Computed values

With HSE06+D3, we obtain for Cl<sub>3</sub>Te (Cm) a shortest bond length from Cl to its first coordination sphere of 2.365 Å and a maximum first-shell Cl–neighbour separation r<sub>max</sub> of 2.700 Å.
With GGA-PBEsol, we obtain for BeGeNa<sub>2</sub>S<sub>4</sub> (I-4) a maximum phonon frequency at Γ (simulation cell) of 548.9 cm-1 and a hole effective mass m<sub>h</sub>* harmonically averaged over directions of 0.617 m₀.
With GGA-PBEsol, we obtain for VPt intermetallic (P2<sub>1</sub>/m) (remark: doubtful: it relaxed to a cell whose proportions differ from the given one's by over 8%) a lowest Γ-point phonon frequency excluding acoustic modes (imaginary reported as negative) of 94.70 cm-1.
With PET-OMAD-S (machine-learned potential), we obtain for AuGaSTe (I2<sub>1</sub>2<sub>1</sub>2<sub>1</sub>) (on the lattice of AgGaSTe) a lowest Γ-point phonon frequency excluding acoustic modes (imaginary reported as negative) of -31.29 cm-1.
Calculations on the zinc vanadium nitride Zn<sub>2</sub>VN<sub>3</sub> (Cmc2<sub>1</sub>) with r²SCAN yield a theoretical bandgap energy of 1.5 eV. Experiment gives Zn2VN3 (alloy, P63mc) a band gap of 2.15 eV (film, optical transmittance edge).
Calculations on Br<sub>3</sub>Cs<sub>2</sub>IRb<sub>2</sub> (Cmmm) with r²SCAN+D3(BJ)-ATM (remark: doubtful: it includes the strain energy of another functional's geometry) yield an enthalpy of mixing ΔH<sub>mix</sub> from the Cmmm end members Rb<sub>4</sub>Br<sub>3</sub>I and Cs<sub>4</sub>Br<sub>3</sub>I of 7.956 meV per atom.
Calculations on the tin lead selenide Sn<sub>2</sub>Pb<sub>3</sub>Se<sub>6</sub> (C2) with SCAN+rVV10 yield a volume of 29 A^3/atom.
Calculations on the strontium calcium arsenide SrCa<sub>2</sub>As<sub>2</sub> (P-3m1) with SevenNet-l3i5 (machine-learned potential) yield a C<sub>44</sub> of 26.49 GPa, a Poisson's ratio (Hill) of 0.291, an aggregate compressional wave velocity V<sub>P</sub> of 4.237 km/s, an isotropic aggregate V<sub>S</sub> of 2.300 km/s and a θ<sub>D</sub> from elastic constants of 242.7 K.
Calculations on NbWMo<sub>3</sub> intermetallic (Cmcm) with PET-OMat-S (machine-learned potential) yield a Voigt–Reuss–Hill shear modulus of 106.6 GPa, a Young's modulus (Voigt–Reuss–Hill average) of 279.4 GPa, a maximum phonon frequency at Γ (simulation cell) of 257.2 cm-1, an enthalpy of mixing ΔH<sub>mix</sub> from the I4/mmm end members W<sub>2</sub>Mo<sub>3</sub> and Nb<sub>2</sub>Mo<sub>3</sub> of -21.42 meV per atom, a Poisson's ratio (Hill) of 0.310 and an aggregate compressional wave velocity V<sub>P</sub> of 5.804 km/s.
Calculations on the rubidium iridium selenide RbIrSe<sub>2</sub> (R-3m) (on the lattice of KIrSe2) with RS-DDH yield a theoretical bandgap energy of 1.7 eV.
With PET-MAD-S 1.6 (machine-learned potential), we obtain for AgCuIn2Bi2 (F222) a volume of 24 A^3/atom.
Calculations on Pt<sub>2</sub>AuIn intermetallic (P4/mmm) with HSE yield a bulk elastic modulus of 189 GPa.
With r²SCAN, we obtain for Hg<sub>2</sub>S<sub>3</sub>TeZn<sub>2</sub> (P3m1) a volume of 25 A^3/atom.
With rVV10, we obtain for the tin titanium sulfide Sn<sub>2</sub>TiS<sub>6</sub> (C2/m) a lowest Γ-point phonon frequency excluding acoustic modes (imaginary reported as negative) of -131.6 cm-1.
With rigid-ion Morse (force field), we obtain for brookite (titania) a volume of 11 A^3/atom. In the lab, it shows a volume of 10.72 Å³/atom (diffraction).
Calculations on Co2GaBiO6 (R3) with r²SCAN (remark: not the ground state) yield a lowest Γ-point phonon frequency excluding acoustic modes (imaginary reported as negative) of 130.3 cm-1.
Calculations on tetragonal Li2SrSiTe4 (#121) with HSE yield a theoretical minimum direct band gap of 1.310 eV.
With GGA-PBEsol, we obtain for Co3Ge (Pm-3m) (remark: without LO-TO splitting) a highest optical phonon frequency at Γ of 281 cm-1.
With HSE, we obtain for chalcopyrite AGS (I-42d) (+3% biaxial strain in the (110) plane, other dimensions held) a theoretical bandgap energy of 2.1 eV. In the lab, unstrained AgGaS2 (I-42d) shows a band gap of 2.7 eV (77 K, photoluminescence excitation).
Calculations on Pd<sub>2</sub>AgZn intermetallic (Fm-3m) (at 12 GPa) with BEEF-vdW (remark: without LO-TO splitting) yield a highest optical phonon frequency at Γ of 214 cm-1.
With HISS, we obtain for MnFeGa<sub>2</sub> intermetallic (P4/mmm) (remark: doubtful: it relaxed to a cell whose proportions differ from the given one's by over 8%) a density of states N(E) averaged over approximately E<sub>F</sub> ± 0.4 eV of 0.248 states/eV per atom, a spin polarization near the Fermi level of 1.60 % and a largest local magnetic moment (spin contribution) of 4.184 Bohr magnetons.
With r²SCAN, we obtain for Mg3Zn2S3Se2 (Cm) a volume of 23 A^3/atom.
With r²SCAN, we obtain for D03 triiron silicide (-1.2% uniaxial strain along [110]) a density of states N(E) averaged over approximately E<sub>F</sub> ± 0.2 eV of 0.728 states/eV per atom, an average Fermi velocity of 4.040 10⁵ m/s, a spin polarization near the Fermi level of -43.73 %, a largest local magnetic moment (spin contribution) of 2.659 Bohr magnetons, a strain-induced change in total energy of 0.128 meV per atom and a σ<sub>uniaxial</sub> (tensile > 0) of -0.884 GPa. As measured, unstrained Fe3Si (D0_3 (AlFe3 type), Fm-3m) has an ordered moment of 2.2 μB (for Fe, 0 K, C site).
Calculations on the yttrium platinum phosphide YPt<sub>3</sub>P (P4mm) (-1% biaxial strain in the (001) plane) with PET-MAD-S 1.6 (machine-learned potential) yield a volume of 17 A^3/atom.
With SevenNet-0 (machine-learned potential), we obtain for Mg<sub>2</sub>O<sub>8</sub>P<sub>2</sub>Sr (R-3) a bulk elastic modulus of 66 GPa.
Calculations on the strontium lanthanum lead oxide SrLa<sub>2</sub>PbO<sub>6</sub> (R-3) with r²SCAN yield a theoretical bandgap energy of 2.9 eV.
Calculations on the titanium zirconium germanide TiZrGe (I4/mmm) with MACE-MPA-0 (machine-learned potential) yield a lowest Γ-point phonon frequency excluding acoustic modes (imaginary reported as negative) of 101.5 cm-1.
With r²SCAN+rVV10, we obtain for YPtP2 (I-4m2) a formation enthalpy of -1.2 eV per atom.
Calculations on the titanium zirconium tin antimonide TiZrSn<sub>2</sub>Sb<sub>2</sub> (P4mm) with PBEsol+DMFT yield a largest long-lived d-shell local moment in the paramagnetic state of 0.127 Bohr magnetons, a largest instantaneous d-electron local moment of 1.660 Bohr magnetons and a quasiparticle mass enhancement of 1.080.
With r²SCAN, we obtain for Hf<sub>3</sub>Rh<sub>6</sub>Zn<sub>2</sub>Ga intermetallic (Immm) a volume of 15 A^3/atom.
Calculations on C<sub>2</sub>Ge<sub>6</sub>Si<sub>7</sub>Sn (Imm2) with r²SCAN yield a density of states N(E) averaged over approximately E<sub>F</sub> ± 0.4 eV of 0.154 states/eV per atom.
Calculations on PtAuIn intermetallic (Imma) with BLYP yield a formation enthalpy of -0.3 eV per atom.